Calculated properties

DFT (r2SCAN) run on AgAlSe₂ (P3m1) finished: atomic volume = 21 A^3/atom [expt.: AgAlSe2 (I-42d): volume 23.83 Å³/atom (diffraction)]
PET-OMAD-S+D3(BJ) (machine-learned potential) run on Al₆P₅As (P3m1) finished: bulk modulus K = 85 GPa
MACE-MPA-0 (machine-learned potential) run on Zr₂PdAu₃Al₂ (P3m1) finished: softest optical mode frequency at q = 0 (negative if unstable) = 54.94 cm^-1
DFT (r2SCAN) run on Mg4GeTe3S2 (Cm) finished: average Te-site bond length (6 nearest neighbors) = 2.964 Å
hybrid DFT (HSE06) run on ZnCd₂Se₃ (P3m1), -1% uniaxial strain along [0001] finished: a-axis lattice constant = 4.245 Å, lattice constant c = 20.67 Å, volumetric mass density = 5.425 g/cm³, mean NN distance = 2.558 Å, shortest Cd–X distance (X in the first shell) = 2.626 Å, longest center-to-vertex distance in the Cd coordination polyhedron = 2.646 Å
r2SCAN+D3(BJ) run on NaK₂AgO₂ (I4/mmm) finished: ΔE_f = -1.1 eV atom⁻¹
DFT-PBEsol run on WTaNb2C2 (P3m1) finished: room-temperature resistivity = 20 micro-ohm cm
PET-MAD-S 1.6 (machine-learned potential) run on spinel Sc₂CdSe₄ finished: atomic volume = 26 A^3/atom
DFT (r2SCAN) run on W3Te4 (P63/m), -3% uniaxial strain along [1-100] finished: softest optical mode frequency at q = 0 (negative if unstable) = 43.61 cm^-1
PET-OMAD-S (machine-learned potential) run on Ru₃AgCu₂ (P4/mmm) finished: atomic volume = 13 A^3/atom
WC run on TaNbGe (Fmmm), -2% uniaxial strain along [001] finished: density of electronic states g(E) within roughly 0.2 eV on either side of the Fermi level = 0.607 states/eV per atom
DFT (r2SCAN) run on CrTe₂ (Pa-3) finished: ΔE_f = -0.3 eV atom⁻¹
DFT (LDA) run on Pb3CdTe4 (Cmmm) (remark: doubtful: it includes the strain energy of another functional's geometry) finished: ΔE_f = -0.3 eV atom⁻¹
PET-MAD-S 1.6 (machine-learned potential) run on Ti₄Ta₄CrMo (P-1), -3.6% biaxial strain in the (001) plane finished: E(ε) − E(0) = 30.22 meV atom⁻¹, average in-plane stress (tensile positive) = -8.364 GPa
rSCAN run on Ga₂AlP₃ (I-4m2), at 1.5 GPa finished: calculated smallest direct gap = 2.083 eV
HSE06+D3(BJ) run on NaCdI₃ (C2/m) finished: ΔE_f = -1.2 eV atom⁻¹